First-principles data

Ti2N2Te [P-3m1] / r2SCAN+D3(BJ) / cell volume per atom 14.1 Å3/atom
monoclinic C2H7NS [Cc] / rVV10 / cell volume per atom 9.4 Å3/atom; vs experiment: volume = 9.54 Å³/atom (193 K, diffraction)
rhombohedral Co2In2SnSb [R3m] / DFT-LDA / cell volume per atom 18.6 Å3/atom
monoclinic Cu4In3Bi [C2/m] / r2SCAN meta-GGA / cell volume per atom 19.2 Å3/atom
monoclinic Al2Ti2O7 [C2/c] / r2SCAN meta-GGA / cell volume per atom 11.8 Å3/atom
monoclinic Cu2SO3 [P2_1/c] / GGA-PBEsol / cell volume per atom 11.2 Å3/atom
MoN [Pnma], -2.4% uniaxial strain along [001] / PET-MAD-S 1.6 (machine-learned potential) / cell volume per atom 10.0 Å3/atom; vs experiment: unstrained MoN (P63mc): volume = 10.01 Å³/atom (diffraction)
triclinic C28H30O2S2 [P-1], under 1 GPa pressure / rVV10 / cell volume per atom 8.7 Å3/atom; vs experiment: C28H30O2S2 (P-1) at ambient pressure: volume = 9.95 Å³/atom (293 K, diffraction)